{"compound": "Ta2NbSi6", "space_group": "C222", "method": "GGA-PBE", "DOS within ~0.4 eV of E_F [states/eV per atom]": 0.314}
{"compound": "Mg6Zn5In", "space_group": "Imm2", "method": "GGA-PBEsol", "remark": "doubtful: it includes the strain energy of another functional's geometry", "enthalpy of formation [eV per atom]": -0.01}
{"compound": "K3P", "space_group": "P63/mmc", "system": "(0001) surface plane, 5.1 Å film", "method": "PBE+D3", "IP [eV]": 2.08}
{"compound": "Ga6Al12P3Si2As13", "space_group": "P3", "system": "far pair", "method": "PET-OMat-S (machine-learned potential)", "pair interaction energy E_int (negative values indicate attraction) [eV]": 0.075}
{"compound": "MnCuCdAl", "space_group": "P4mm", "method": "MACE-MPA-0 (machine-learned potential)", "V/N [Å3/atom]": 15.0}
{"compound": "Sn3GeS4Se4", "space_group": "P-3m1", "system": "neutral Ge interstitial, 36-atom cell", "method": "HSE06 hybrid DFT", "calculated occupied-unoccupied gap [eV]": 0.000}
{"compound": "w-BN", "space_group": "P63mc", "system": "point defect S_N, 1 in 18", "method": "GGA-PBEsol", "remark": "doubtful", "total magnetization of the cell [Bohr magnetons]": 0.000, "max. atomic spin moment m_s [Bohr magnetons]": 0.000}
{"compound": "Ir2ZnB2", "space_group": "I4/mmm", "system": "(101) surface, 5.8 Å film", "method": "GGA-PBE", "work function φ [eV]": 4.58}
{"compound": "ordered Hf0.5Zr0.5", "space_group": "R-3m", "system": "(10-10) surface plane, 6.4 Å film", "method": "GGA-PBE", "mean NN distance [angstrom]": 3.005, "film thickness (nucleus to nucleus) [angstrom]": 5.172, "shortest interatomic contact [angstrom]": 2.961}
{"compound": "GeSb2Te4", "system": "point defect v_Te^× (next to 3 Ge and 3 Sb) in a sheet, 28-atom cell", "method": "WC", "remark": "doubtful", "IP [eV]": 4.31}
{"compound": "HfPtSi2", "space_group": "Pmc21", "system": "(010) surface plane, 13.6 Å film", "method": "optB88-vdW", "work function φ [eV]": 3.68}
{"compound": "HfTiO4", "space_group": "I-4m2", "method": "PBEsol+U", "V/N [Å3/atom]": 12.8}
{"compound": "anhydrite-type NaO4Cl", "method": "MACE-MPA-0 (machine-learned potential)", "V/N [Å3/atom]": 14.6, "expt.": "volume 13.58 Å³/atom (diffraction)"}
{"compound": "In2GaSb3", "space_group": "Cm", "system": "Te substituting for Sb (next to 2 Ga and 2 In), 1 in 15", "method": "rev-vdW-DF2", "calculated occupied-unoccupied gap [eV]": 0.000}
{"compound": "FePtNi6", "space_group": "P4/mmm", "system": "neutral Ni vacancy (next to 4 Fe and 8 Ni), 32-atom cell", "method": "GGA-PBE", "mean outward relaxation of the nearest neighbours around the defect [angstrom]": -0.028, "maximum change in position of a host atom [angstrom]": 0.039}
{"compound": "Fe2Ni3", "system": "(100)-oriented slab, about 7 Å thick ({211} on the underlying cubic axes), with Co for the outermost Ni", "method": "r2SCAN meta-GGA", "net magnetic moment μ [μ_B/atom]": 1.85}
{"compound": "gamma-GaSe", "system": "isolated sheet, 3 layers", "method": "PBE+D3(BJ)", "mean NN distance [angstrom]": 2.461, "thickness excluding van der Waals radii [angstrom]": 20.67, "average interlayer spacing [angstrom]": 7.932}
{"compound": "ordered Hf0.4Zr0.6S2", "system": "isolated sheet", "method": "GGA-PBE", "CBM depth below vacuum [eV]": 5.24}
{"compound": "InGaAl2P4", "space_group": "R3m", "system": "point defect Ga_P^× (next to 3 Al and 1 Ga), 32-atom cell, from the pure elements", "method": "revPBE", "remark": "doubtful: it includes the strain energy of another functional's geometry", "formation energy E_f [eV]": 3.21}
{"compound": "marcasite-type RuSb2", "system": "point defect Ag_Ru, 1 in 8", "method": "GGA-PBE", "remark": "doubtful: the moment doesn't fit the electron count, so bands are partly filled on this k-mesh", "total magnetization of the cell [Bohr magnetons]": 0.516, "max. atomic spin moment m_s [Bohr magnetons]": 0.150}
{"compound": "Hf2CN", "space_group": "R-3m", "system": "point defect v_C^×, 28-atom cell, from the pure elements", "method": "GGA-PBE", "formation energy E_f [eV]": 2.06}
{"compound": "HfTaSi", "space_group": "Pnma", "method": "GGA-PBEsol", "V/N [Å3/atom]": 17.2}
{"compound": "PbAl2SnO6", "space_group": "R3", "method": "r2SCAN meta-GGA", "enthalpy of formation [eV per atom]": -2.33}
{"compound": "AuCu3Sn4", "space_group": "P-3m1", "system": "(10-10) surface plane, 3.7 Å film", "method": "MACE-MPA-0 (machine-learned potential)", "surface energy [J m-2]": 0.50}